Computed values

| crystal | space group | case | measured | method | remark | calculated lowest direct band-gap energy E_dir [eV] |
|---|---|---|---|---|---|---|
| Zn5S2Se3 | I-4m2 | +1.5% biaxial strain in the (100) plane, other dimensions held | ZnS0.4Se0.6 (alloy, F-43m): band gap = 2.83 eV (film, optical transmittance) | r2SCAN | - | 1.771 |
| ordered Ga₁.₅Al₀.₅O₃ | Cm, no. 8 | ε_biax = -0.5% in the (001) plane | Ga1.5Al0.5O3 (alloy, monoclinic beta, C2/m): band gap = 5.15 eV (film, XPS energy loss onset) | LDA | - | 2.676 |
| cobalt sulfoantimonide (CoSbS) | P2₁3, no. 198 | - | CoSbS (Pbca): band gap = 0.62 eV (single crystal, 10 K, absorption edge in optical conductivity) | PBE0 | doubtful: the step to a band edge, which was taken from another method's bands, may not hold here | 2.265 |
| InAlO3 | R-3c | on the lattice of LaAlO3 | - | HSE06@PBE | - | 2.853 |
| LiNbO3-type lithium metatantalate | - | ε_biax = +1.2% in the (0001) plane | unstrained LiTaO3 (R3c): smallest direct gap = 4.9 eV (298 K) | PBE | - | 3.691 |
| Ta2O5 | Cmmm | - | Ta2O5 (Amm2): band gap = 4.0 eV (powder, diffuse reflectance) | HSE06@PBE | - | 4.580 |
| Pb2ZrSnO6 | Cm | - | - | PBEsol | - | 2.510 |
| Pb₃Sn₂TiO₉ | Pm, no. 6 | - | - | HSE03 | - | 3.103 |
| Na2H2AsI | Pm | on the lattice of Na2H2SbI | - | PBE | doubtful: the gap is so narrow that the bands may be crossed or inverted | 0.592 |
| PbSi₅N₈ | R3̄m, no. 166 | +4.5% biaxial (0001) strain at constant perpendicular cell length | - | HSE06@PBE | - | 1.940 |
| ScInTe₃ | P3m1, no. 156 | - | - | PBE0 | - | 1.781 |
| ordered Rb₀.₅Li₀.₅HO | Pm, no. 6 | - | - | PBE0@PBE | - | 5.512 |
| CuAu-I Ga₀.₅Al₀.₅As | - | ε_[100] = +3%, uniaxial | - | GW (G0W0@PBE) | - | 1.735 |
| K3InCl6 | Fm-3m | - | - | HSE06@PBE | - | 5.106 |
| Li₅PS₄Cl₂ | Amm2, no. 38 | +1% biaxial (001) strain at constant perpendicular cell length | - | HSE06@PBE | - | 4.030 |
| AsSbS₃ | - | two-dimensional structure | - | HSE03 | - | 1.393 |
| ordered Mg₀.₅Zn₀.₅O | Cm, no. 8 | - | Mg0.5Zn0.5O (alloy, P63mc): band gap = 4.5 eV (film) | PBEsol | - | 1.935 |
| 2H-silver aluminum oxide | - | +1.5% biaxial (0001) strain at constant perpendicular cell length | - | HSE06@PBE | - | 4.258 |
| YAl₇N₈ | P4/mmm, no. 123 | P = 3 GPa | - | r2SCAN | - | 0.832 |
| ordered Si₂.₅Ge₀.₅N₄ | Pm, no. 6 | ε_[010] = -1.2%, uniaxial | - | PBEsol | - | 4.206 |
| AlB4N3Sb2 | Cm | - | - | r2SCAN | doubtful: the gap is so narrow that the bands may be crossed or inverted | 0.819 |
| C2Si | P3m1 | - | - | PBEsol | - | 2.973 |
| zircon-type ZrSiO₄ | - | ε_[110] = -4.5%, uniaxial | - | PBE0@PBE | - | 7.759 |
| tetragonal lithium indate | - | +2.4% biaxial (001) strain at constant perpendicular cell length | - | AM05 | - | 2.075 |